{"formula": "K2TlIn", "sg": "F-43m", "xc": "PET-OMat-S (machine-learned potential)", "longitudinal speed of sound in a polycrystal [km/s]": 1.926, "transverse speed of sound in a polycrystal [km/s]": 0.821, "elastic Debye temperature [K]": 84.53}
{"formula": "KSnF3", "sg": "Pm-3m", "xc": "PET-OMat-S (machine-learned potential)", "longitudinal speed of sound in a polycrystal [km/s]": 4.271, "transverse speed of sound in a polycrystal [km/s]": 2.053, "elastic Debye temperature [K]": 248.5}
{"formula": "wurtzite Si₀.₅Ge₀.₅", "sg": "P6₃mc", "xc": "optB88-vdW", "longitudinal speed of sound in a polycrystal [km/s]": 6.205, "transverse speed of sound in a polycrystal [km/s]": 3.839, "elastic Debye temperature [K]": 448.7}
{"formula": "CsCl-type RuSi", "sg": "Pm3̄m", "xc": "DFT-LDA", "longitudinal speed of sound in a polycrystal [km/s]": 7.142, "transverse speed of sound in a polycrystal [km/s]": 3.700, "elastic Debye temperature [K]": 535.8}
{"formula": "Mg₄OsN₄", "sg": "P4̄3m", "xc": "PET-OMat-S (machine-learned potential)", "longitudinal speed of sound in a polycrystal [km/s]": 6.580, "transverse speed of sound in a polycrystal [km/s]": 3.637, "elastic Debye temperature [K]": 516.6}
{"formula": "half-Heusler MgCuSn", "xc": "PET-OMAD-S (machine-learned potential)", "longitudinal speed of sound in a polycrystal [km/s]": 4.438, "transverse speed of sound in a polycrystal [km/s]": 2.489, "elastic Debye temperature [K]": 307.0}
{"formula": "rock salt SiC", "sg": "Fm3̄m", "xc": "DFT (PBE)", "longitudinal speed of sound in a polycrystal [km/s]": 11.33, "transverse speed of sound in a polycrystal [km/s]": 7.060, "elastic Debye temperature [K]": 1140, "lab value": "SiC (P63mc): longitudinal speed of sound = 12.03 km/s (ceramic, pressureless sintered Regular Hexoloy, residual porosity, density 3.152 g/cm3, ultrasonic); SiC (phase not stated): transverse speed of sound = 7.2 km/s (ceramic, armour-grade tile, density 3.155 g/cm3, ultrasonic), Debye temperature = 1200 K (298 K)"}
{"formula": "In₃PAs₂", "sg": "C222", "xc": "GFN1-xTB (tight binding)", "longitudinal speed of sound in a polycrystal [km/s]": 3.889, "transverse speed of sound in a polycrystal [km/s]": 1.779, "elastic Debye temperature [K]": 197.7}
{"formula": "TaW₂Mo", "sg": "F4̄3m", "xc": "PET-OMat-S (machine-learned potential)", "longitudinal speed of sound in a polycrystal [km/s]": 4.963, "transverse speed of sound in a polycrystal [km/s]": 2.547, "elastic Debye temperature [K]": 333.9}
{"formula": "Ge", "sg": "P4₃2₁2", "xc": "DFT (PBEsol)", "longitudinal speed of sound in a polycrystal [km/s]": 4.571, "transverse speed of sound in a polycrystal [km/s]": 2.830, "elastic Debye temperature [K]": 339.4, "lab value": "Ge (Fd-3m): longitudinal speed of sound = 5.41 km/s, transverse speed of sound = 3.1 km/s (293 K), Debye temperature = 362 K (value at 0 K)"}
{"formula": "cubic GeTe", "xc": "PET-MAD-S 1.6 (machine-learned potential)", "longitudinal speed of sound in a polycrystal [km/s]": 3.980, "transverse speed of sound in a polycrystal [km/s]": 2.440, "elastic Debye temperature [K]": 268.4, "lab value": "GeTe (R3m): longitudinal speed of sound = 3437 m/s; GeTe (rhombohedral, R3m): transverse speed of sound = 1.959 km/s (ceramic, 300 K, ultrasonic flaw detector), Debye temperature = 215.3 K (ceramic, 300 K, from elastic constants, derived from ultrasonic sound velocities)"}
{"formula": "ordered Ba₀.₅Sr₀.₅TiO₃", "sg": "Fm3̄m", "xc": "rigid-ion Morse (force field)", "longitudinal speed of sound in a polycrystal [km/s]": 7.197, "transverse speed of sound in a polycrystal [km/s]": 4.063, "elastic Debye temperature [K]": 580.4}
{"formula": "B2 IrAl", "sg": "Pm-3m", "xc": "PET-OMAD-S (machine-learned potential)", "longitudinal speed of sound in a polycrystal [km/s]": 5.270, "transverse speed of sound in a polycrystal [km/s]": 2.888, "elastic Debye temperature [K]": 404.0}
{"formula": "TiCo₂Be", "sg": "Fm3̄m", "xc": "PET-OMat-S (machine-learned potential)", "longitudinal speed of sound in a polycrystal [km/s]": 6.932, "transverse speed of sound in a polycrystal [km/s]": 3.906, "elastic Debye temperature [K]": 583.9}
{"formula": "ordered Si₀.₅Sn₀.₅", "sg": "P6₃/mmc", "xc": "r2SCAN+D3(BJ)-ATM", "longitudinal speed of sound in a polycrystal [km/s]": 4.441, "transverse speed of sound in a polycrystal [km/s]": 2.264, "elastic Debye temperature [K]": 268.7}
{"formula": "rock salt PbTe", "sg": "Fm3̄m", "xc": "PET-OMat-S (machine-learned potential)", "longitudinal speed of sound in a polycrystal [km/s]": 2.783, "transverse speed of sound in a polycrystal [km/s]": 1.501, "elastic Debye temperature [K]": 151.8, "lab value": "longitudinal speed of sound = 2910 m/s (300 K, ultrasonic pulse-echo), transverse speed of sound = 1610 m/s (300 K, ultrasonic pulse-echo), Debye temperature = 130 K (calorimetric)"}
{"formula": "CsCl-type HfRu", "xc": "MACE-MPA-0 (machine-learned potential)", "longitudinal speed of sound in a polycrystal [km/s]": 4.803, "transverse speed of sound in a polycrystal [km/s]": 2.548, "elastic Debye temperature [K]": 329.2}
{"formula": "rock salt ZnTe", "xc": "DFT (PBE)", "longitudinal speed of sound in a polycrystal [km/s]": 3.482, "transverse speed of sound in a polycrystal [km/s]": 1.734, "elastic Debye temperature [K]": 200.7, "lab value": "ZnTe (F-43m): longitudinal speed of sound = 3.8 km/s (298 K); ZnTe (cubic, F-43m): Debye temperature = 225 K (single crystal)"}
{"formula": "ScSe", "sg": "Fm3̄m", "case": "at the lattice parameters of YSe", "xc": "PET-OMat-S (machine-learned potential)", "longitudinal speed of sound in a polycrystal [km/s]": 3.868, "transverse speed of sound in a polycrystal [km/s]": 2.104, "elastic Debye temperature [K]": 242.3}
{"formula": "rock-salt InN", "sg": "Fm-3m", "xc": "MACE-MPA-0 (machine-learned potential)", "longitudinal speed of sound in a polycrystal [km/s]": 5.985, "transverse speed of sound in a polycrystal [km/s]": 3.373, "elastic Debye temperature [K]": 475.9, "lab value": "InN (wurtzite, P63mc): Debye temperature = 660 K (calorimetric, calorimetry)"}
{"formula": "Hf2SiN4", "sg": "Fd-3m", "xc": "DFT (r2SCAN)", "longitudinal speed of sound in a polycrystal [km/s]": 7.196, "transverse speed of sound in a polycrystal [km/s]": 4.213, "elastic Debye temperature [K]": 617.0}
{"formula": "RbAu", "sg": "Pm-3m", "case": "on the lattice of CsAu", "xc": "DFT-LDA", "longitudinal speed of sound in a polycrystal [km/s]": 1.815, "transverse speed of sound in a polycrystal [km/s]": 1.058, "elastic Debye temperature [K]": 109.2}
{"formula": "CaSi2", "sg": "P4332", "xc": "DFT (PBE)", "longitudinal speed of sound in a polycrystal [km/s]": 6.029, "transverse speed of sound in a polycrystal [km/s]": 2.853, "elastic Debye temperature [K]": 343.0}
{"formula": "L12 Pd₃Au", "xc": "PET-OMAD-S (machine-learned potential)", "longitudinal speed of sound in a polycrystal [km/s]": 3.996, "transverse speed of sound in a polycrystal [km/s]": 1.680, "elastic Debye temperature [K]": 228.7}